compound; symmetry; theory; calculated band gap [eV]; measured
Mg₃HgO₄; Pmn2₁, no. 31; DFT-HSE06; 2.59; -
La₅Pt₂; C2/c, no. 15; DFT-r2SCAN; 0.00; -
Ag₂GaAlS₄; I4̄, no. 82; DFT-HSE06; 2.71; -
CdZn₄O₅; I4̄m2, no. 119; DD-r2SCANH with spin-orbit coupling; 2.33; -
CuIn₂PSe₂; I4̄m2, no. 119; HSE06+D3; 0.96; -
SrZnPF; P4/nmm, no. 129; DFT-HSE06; 1.71; -
B2 ZrIr; -; DFT-r2SCAN; 0.00; -
karelianite (vanadium sesquioxide); -; DFT-HSE06; 1.71; V2O3 (phase not stated): band gap 0.6 eV (approximate, insulating phase below about 150 K)
Ca₄ReN₄; P1̄, no. 2; DFT-PBEsol; 0.00; -
NaCuZrSe₃; Pnma, no. 62; DFT-HSE06; 1.04; band gap 1.0 eV (powder, diffuse reflectance)
YPdAg; Pnma, no. 62; r2SCAN+rVV10; 0.00; -
Pb₂Ti₃O₈; Cmc2₁, no. 36; DFT-HSE06; 3.70; -
CuPt-ordered GaAlAs₂; -; DFT-HSE06; 1.77; -
tetragonal zirconia; -; DD-RSH-CAM with spin-orbit coupling; 6.62; band gap 5.8 eV (tetragonal)
half-Heusler ZrIrAs; F4̄3m, no. 216; G0W0 with spin-orbit coupling; 0.65; -
barium tellurite; P2₁/m, no. 11; B3LYP; 4.31; band gap 3.7 eV (powder, diffuse reflectance)
lutetium tellurate; P4₂/mnm, no. 136; DFT-HSE06; 4.70; -
Ba2Si; Pnma; DFT-HSE06; 0.33; -
2H-SiC; P63mc; DFT-HSE06; 3.17; band gap 3.2 eV (2H)
Cd₂TeSe; P4̄m2, no. 115; DFT-HSE06; 1.36; -
LiRhS₂; P3̄m1, no. 164; r2SCANh; 1.78; -
Cu2SiTe3; Cc; r2SCAN+rVV10; 0.40; -
Ba₃Pt₂; R3̄, no. 148; DFT-r2SCAN; 0.00; -
Ag6Si2O7; P2/c; G0W0 with spin-orbit coupling; 1.55; -